First-principles data

| formula | space group | experiment | method | result |
|---|---|---|---|---|
| BePt$_{4}$Co | P4/mmm, no. 123 | - | r2SCAN | bare conduction-electron plasma energy E$_{p}$ 6.87 eV; lowest bare plasma energy over all polarisations 5.23 eV; Q$_{LSP}$ (−ε′/ε″) at 633 nm 0.58; solar energy absorption of an opaque layer 28 %; luminous transmittance T$_{lum}$ for a 10 nm thin film 20 %; hyperbolic window width 0.00 eV |
| AlAu$_{3}$Sr$_{3}$ | C2/m, no. 12 | - | r2SCAN | mean atomic volume 28 A^3/atom |
| Cr$_{2}$Ca$_{6}$N$_{6}$H | R$\bar{3}$, no. 148 | - | r2SCAN | first-neighbor distance r(Cr–N) 1.80 Å; first-neighbor distance r(Ca–N) 2.46 Å; first-neighbor distance r(Ca–H) 2.64 Å |
| Mo$_{3}$Fe$_{2}$O$_{8}$ | Cmc2$_{1}$, no. 36 | Mo3Fe2O8 (P63mc): optical gap = 1.0 eV (taken as a direct gap, at room temperature, from a Tauc plot of absorption, on a single crystal) | HSE06 | calculated min. direct gap 1.98 eV |
| ZrPd3Si3 | Cmcm | - | r2SCAN | Fermi-level density of states 0.26 per eV per atom |
| Bi$_{5}$SnCa$_{2}$ | Imm2, no. 44 | - | r²SCAN+rVV10 | enthalpy of formation -0.4 eV/atom |
| Co$_{2}$Sr$_{3}$O$_{6}$ | C2/c, no. 15 | - | HSE06 | calculated energy band gap 2.8 eV |
| SrScO$_{5}$As | C2/c, no. 15 | - | r2SCAN | 2p orbital population per O atom (occupied states) 5.0; centroid of the occupied O 2p PDOS (E$_{VBM}$ = 0) -2.71 eV |
| Pd$_{2}$MnSc$_{3}$ | Pmmm, no. 47 | - | r2SCAN | Fermi-level density of states 0.68 per eV per atom |
| NpAg$_{2}$Cs$_{3}$Br$_{9}$ | P$\bar{3}$m1, no. 164 | - | HSE06 | calculated energy band gap 1.2 eV |
| Pd8Pt2Al | C2/m | - | r2SCAN | mean Bader basin volume V$_{Bader}$ of Pd 15.4 Å3; mean Bader basin volume V$_{Bader}$ of Pt 16.6 Å3; mean Bader basin volume V$_{Bader}$ of Al 6.6 Å3 |
| RhPbIO$_{6}$ | P312, no. 149 | - | r²SCAN shifted to the HSE06 gap with spin–orbit coupling | ordinary-ray index of refraction at a wavelength of 589 nm 2.50; n (E ∥ c, λ = 589 nm) 2.29 |
| Ta$_{2}$CaRa$_{3}$O$_{9}$ | P$\bar{3}$m1, no. 164 | - | r2SCAN | enthalpy of formation -3.3 eV/atom |
| Cu$_{3}$PtLa$_{2}$ | Fmmm, no. 69 | - | r2SCAN | bare conduction-electron plasma energy E$_{p}$ 4.37 eV; lowest bare plasma energy over all polarisations 3.78 eV; ħω of the lowest plasmon 11.60 eV; Q$_{LSP}$ (−ε′/ε″) at 633 nm 0.46; solar energy absorption of an opaque layer 39 %; luminous transmittance T$_{lum}$ for a 10 nm thin film 39 % |
| CeCaNaBr$_{6}$ | P$\bar{3}$1c, no. 163 | - | r²SCAN+U | first-neighbor distance r(Ca–Br) 2.90 Å; first-neighbor distance r(Ce–Br) 2.93 Å; first-neighbor distance r(Na–Br) 3.04 Å |
| YbNi2As2 | I4/mmm | - | r2SCAN | mean atomic volume 16 A^3/atom |